rVV10 predicts that CH$_2$ClI (Pna2$_1$) (external pressure of 2 GPa) has an electron band mass of 1.07 m_e.

CAM-B3LYP predicts that orthoenstatite-type magnesium metagermanate (remark: without LO-TO splitting) has a highest-frequency Γ mode without LO–TO splitting of 939 cm^-1. As measured, it has a highest zone-centre phonon of 903 cm⁻¹ (powder, micro-Raman spectroscopy).

GGA-PBEsol predicts that Ag4Au5Cu (P2/m) has a N(E) within ~0.2 eV of E$_F$ of 0.262 states/eV per atom, a G$_{Hill}$ of 27.82 GPa, a Young's modulus E in the Hill approximation of 78.60 GPa, a VRH Poisson's ratio of 0.412, a polycrystalline longitudinal elastic wave velocity v$_l$ of 3.518 km/s and an isotropic aggregate V$_S$ of 1.358 km/s.

GGA-PBEsol gives Ir$_7$Sn (Fm-3m) a N(E) within ~0.2 eV of E$_F$ of 0.801 states/eV per atom, a G$_{Hill}$ of 181.8 GPa, a Young's modulus E in the Hill approximation of 462.7 GPa, a C$_{11}$ of 533.9 GPa, a C$_{12}$ of 242.1 GPa and a C$_{44}$ of 210.5 GPa.

HSE gives SrZnC2O6 (R-3) a V/N of 11.7 Å³ per atom.

HISS predicts that Rb2FeSe2 (Ibam) (remark: doubtful: it relaxed to a cell whose proportions differ from the given one's by over 8%) has a V/N of 33.2 Å³ per atom.

PET-OMAD-S (machine-learned potential) gives C15b MgLaNi$_4$ (biaxially strained by -1.5% in the (001) plane) a strain energy of 3.179 meV per atom and an average in-plane normal stress (+ tensile, − compressive) of -2.405 GPa.

r²SCAN gives SrTaO$_3$ (I4/mcm) (+0.5% [110] uniaxial strain) a mean ε$_{trans}$ of -0.092 %.

r²SCAN+rVV10 predicts that 3R-molybdenum disulfide has a V/N of 18.0 Å³ per atom. When MoS2 (R3m) is measured, the volume is 17.68 Å³/atom (diffraction).

r²SCAN predicts that In2AlGa5P6As2 (Pm) (on the lattice of In2AlGa5P6Sb2) has an average nearest-neighbor distance of 2.449 Å and a ⟨d$_{NN}$⟩ (As site, 4-fold coordination) of 2.499 Å.

rev-vdW-DF2 gives Bi4SSeTe4 (R3m) a V/N of 32.1 Å³ per atom.

mBEEF predicts that V$_2$MnRu$_3$ (P4/mmm) (remark: not the ground state) has a magnetic moment per atom of 0.80 μ_B/atom.